At the PBE0@PBE level, ordered PbS0.25Se0.375Te0.375 in Pm shows a calculated band gap of 1.76 eV.
According to PBE, Mg2Zn3O5 in R3m (-2.4% biaxial strain in the (0001) plane) has a calculated smallest direct gap of 1.196 eV. When Zn0.6Mg0.4O (alloy, wurtzite, P63mc) is measured, the optical gap is 4.35 eV (film, 298 K, approximate, excitonic absorption edge, barrier layers, optical transmittance).
At the PBEsol level, CsCl-type HgCa in Pm-3m shows a lattice constant a of 3.722 Å, a density of 7.749 g/cm³ and a mean distance to the nearest neighbour of 3.224 Å. Measurements on it find a = 3.758 Å (CsCl type).
At the PET-MAD-S 1.6 (machine-learned potential) level, Nb3Ta2HfC6 in Cm shows a lowest optical phonon at the zone centre (negative if imaginary) of 90.84 cm⁻¹.
At the GW (G0W0 from PBE) level, ordered GaP0.5As0.5 in P3m1 (biaxially strained by +2.4% in the (0001) plane) shows a calculated band gap of 0.99 eV. Measurements on unstrained GaP0.5As0.5 (alloy, F-43m) find a band gap of 2.05 eV.
At the PET-OMat-S (machine-learned potential) level, In2GaAsSb2 in P3m1 (remark: without LO-TO splitting) shows a highest zone-center phonon of 199 cm⁻¹.
At the PBE level, ordered Cd0.5Zn0.5S0.75Se0.25 in P3m1 shows a hole mass (harmonic mean over directions) of 0.406 m_e.
According to CHGNet 0.3.0 (machine-learned potential), TiV4Mo in F-43m (-0.8% uniaxial strain along [001]) has an energy relative to the unstrained cell of 0.231 meV/atom and a uniaxial stress, positive in tension of -0.610 GPa.
According to PBEsol, InSc6N7 in R-3m (biaxially strained by +1.5% in the (0001) plane) has an energy relative to the unstrained cell of 7.189 meV/atom and a mean in-plane stress, positive in tension of 6.812 GPa.
At the PBE level, TiSiC2 in P63mc (constrained to the HfSiC2 lattice) shows an electron effective mass of 0.51 electron masses.
According to PET-MAD-S 1.6 (machine-learned potential), TlNbSn2 in P63mc has a lowest optical phonon at the zone centre (negative if imaginary) of -40.17 cm⁻¹.
According to r2SCAN, ZrSi2-type hafnium digermanide has a volume of 17.7 Å³ per atom. When it is measured, the volume is 18.03 Å³/atom (diffraction).
At the PBE+D3(BJ) level, ordered WS1.5Se0.5 in P3m1 ([11-20] axis strained uniaxially by +2%) shows a lattice constant a of 3.190 Å, a lattice constant c of 12.26 Å, a density of 8.244 g/cm³, a mean distance to the nearest neighbour of 2.425 Å, a shortest distance from S to its first shell of neighbours of 2.401 Å and a longest distance from S to its first shell of neighbours of 2.425 Å.
According to PBEsol, PtCoNi2 in R3m (remark: doubtful: it includes the strain energy of another functional's geometry) has a formation energy of 0.06 eV per atom.
At the LDA level, Bi2Te3 in R-3m (+0.8% biaxial strain in the (0001) plane) shows a lowest optical phonon at the zone centre (negative if imaginary) of 43.48 cm⁻¹.
According to WC, Sr2OI2 in Cmmm (remark: doubtful) has a hole mass (harmonic mean over directions) of 0.508 m_e.